DFT results

formula & symmetry & system & functional & remark & result & measured \\
\hline
CuNbO$_{3}$ & C2/m, monoclinic & - & r²SCANh & - & formation energy per atom -2.17 eV per atom & - \\
YAl$_{3}$N$_{4}$ & Cm, monoclinic & - & r²SCANh & without LO-TO splitting & top zone-centre optical mode 760 cm^-1 & - \\
KNb$_{7}$O$_{9}$ & P4/mmm, tetragonal & - & DFT-r2SCAN & - & formation energy per atom -2.40 eV per atom & - \\
MgZr$_{4}$N$_{5}$ & R$\bar{3}$m, rhombohedral & - & DFT-r2SCAN & - & net spin moment 0.00 Bohr magnetons per atom & - \\
K$_{2}$NaAlP$_{2}$ & Ibam, orthorhombic & - & DFT-r2SCAN & - & cell volume per atom 25.2 Å^3/atom & - \\
Cd3ZnSe4 & P-43m & - & DFT-r2SCAN & - & κ$_{lat}$ along the a axis at room temperature from the phonon Boltzmann equation in r2SCAN 5.75 W m⁻¹ K⁻¹; lattice thermal conductivity along the b axis at room temperature (BTE, r2SCAN) 5.75 W m⁻¹ K⁻¹; lattice thermal conductivity along [001] at room temperature obtained by solving the BTE with r2SCAN force constants 5.75 W m⁻¹ K⁻¹; phonon mean free path at 50% cumulative lattice thermal conductivity at room temperature (BTE, r2SCAN) 136.4 nm; direction-averaged phonon thermal conductivity of the isotopically pure crystal at room temperature from the Boltzmann transport equation with r2SCAN 5.84 W m⁻¹ K⁻¹; r2SCAN BTE 4ph share of heat-carrying phonon scattering at room temperature 24.2 % & - \\
titanite-type CaGe$_{2}$O$_{5}$ & C2/c, monoclinic & - & r²SCANh & - & theoretical VBM–CBM gap 4.50 eV & - \\
K2NiF4-type barium orthostannate & - & - & DFT-HSE06 & - & κ$_{L}$ along a at room temperature (HSE06, BTE) 5.74 W m⁻¹ K⁻¹; HSE06 phonon thermal conductivity in the b direction at room temperature from Boltzmann transport theory 5.74 W m⁻¹ K⁻¹; c-axis lattice thermal conductivity at room temperature from the Boltzmann transport equation with HSE06 4.22 W m⁻¹ K⁻¹; κ-weighted median phonon MFP (HSE06, BTE, 300 K) 30.9 nm; isotopically pure mean κ$_{L}$ at room temperature (HSE06, BTE) 5.26 W m⁻¹ K⁻¹; four-phonon scattering fraction for heat-carrying phonons at room temperature (BTE, HSE06) 11.1 % & - \\
Mg3CdTe4 & P-4m2 & (001) surface & r²SCAN+rVV10 & may be polar & surface energy σ 1.36 J/m2 & - \\
La$_{2}$O$_{2}$Te (lanthanum oxytelluride) & I4/mmm, tetragonal & - & r²SCAN, of the electrons alone, at long wavelengths & - & optical birefringence 0.188; refractive index 2.486 & - \\
zinc blende ZnTe & - & - & LAK & - & formation energy per atom -0.61 eV per atom & formation enthalpy = -117.57 kJ/mol \\
Fe$_{5}$IrSi$_{2}$ & P$\bar{4}$m2, tetragonal & (1 1 1)-oriented surface & DFT-r2SCAN & - & surface energy σ 2.23 J/m2 & - \\
InAl$_{2}$N$_{3}$ & Cmc2$_{1}$, orthorhombic & - & DFT-r2SCAN & - & κ$_{lat}$ along the a axis at room temperature from the phonon Boltzmann equation in r2SCAN 61.09 W m⁻¹ K⁻¹; lattice thermal conductivity along the b axis at room temperature (BTE, r2SCAN) 65.11 W m⁻¹ K⁻¹; lattice thermal conductivity along [001] at room temperature obtained by solving the BTE with r2SCAN force constants 64.85 W m⁻¹ K⁻¹; phonon mean free path at 50% cumulative lattice thermal conductivity at room temperature (BTE, r2SCAN) 784.2 nm; direction-averaged phonon thermal conductivity of the isotopically pure crystal at room temperature from the Boltzmann transport equation with r2SCAN 63.88 W m⁻¹ K⁻¹; r2SCAN BTE 4ph share of heat-carrying phonon scattering at room temperature 2.8 % & - \\
Ge2Se3 & R-3m & - & HSE06 with spin-orbit coupling & - & E$_{inv}$ (HSE06, negative for inverted bands) -0.10 eV; bandgap calculated using HSE06 with SOC 0.00 eV; topological energy gap from the HSE06 hybrid functional 0.00 eV & - \\
NaBeAs & P6$_{3}$/mmc, hexagonal & - & DFT-r2SCAN & - & cell volume per atom 18.7 Å^3/atom & volume = 18.85 Å³/atom (diffraction) \\
Nb$_{5}$Ge$_{3}$B & P6$_{3}$/mcm, hexagonal & - & r²SCAN, Reuss's bound at 300 K & - & r2SCAN-calculated K$_{Reuss}$ at room temperature 191.2 GPa & - \\
Ho$_{10}$Pb$_{4}$C$_{3}$ & I4/mmm, tetragonal & - & DFT-r2SCAN & 4f moments left out & net spin moment 0.00 Bohr magnetons per atom & - \\
La$_{3}$Mg$_{7}$Tl$_{4}$ & Immm, orthorhombic & - & DFT-r2SCAN & - & net spin moment 0.00 Bohr magnetons per atom & - \\
Mo$_{4}$N$_{3}$ & I4/mmm, tetragonal & - & DFT-r2SCAN & - & maximum local magnetic moment 0.57 μB; saturation magnetisation μ_0M_s 0.00 T; absolute spin polarisation at the Fermi level 0.00 %; energy of the lowest non-ferromagnetic order relative to the ferromagnetic state -18 meV per magnetic atom & - \\
Sc2PtGe & P21/m & (11-2) surface & DFT-r2SCAN & - & work function 3.98 eV & - \\
TiVB$_{4}$ & P6/mmm, hexagonal & - & r²SCAN with the coupling to phonons & - & Sommerfeld coefficient γ (r2SCAN, SOC-corrected where applicable) 5.74 mJ/(mol K²) & - \\
Y$_{5}$Bi$_{4}$Te & I4/m, tetragonal & - & r²SCAN+rVV10 & - & spin polarization of the current (negative for minority spin) 0.00 %; RMS Fermi velocity v$_{F}$,rms 7.08 10⁵ m/s; smallest principal plasma frequency 3.08 eV; ρλ product 36.5 10⁻¹⁶ Ω m²; ρλ along the best axis 34.7 10⁻¹⁶ Ω m²; resistivity scaling figure of merit ρ$_{0}$ × λ (worst axis) 37.4 10⁻¹⁶ Ω m² & - \\
Ti2Pt3 & Cmcm & - & DFT-r2SCAN & - & formation energy per atom -1.01 eV per atom & - \\
Er$_{2}$Pd$_{3}$Ga$_{5}$ & Cmc2$_{1}$, orthorhombic & - & isotropic Eliashberg theory in r²SCAN & - & superconducting critical temperature T$_{c}$ from the isotropic Eliashberg equations 1.1 K & - \\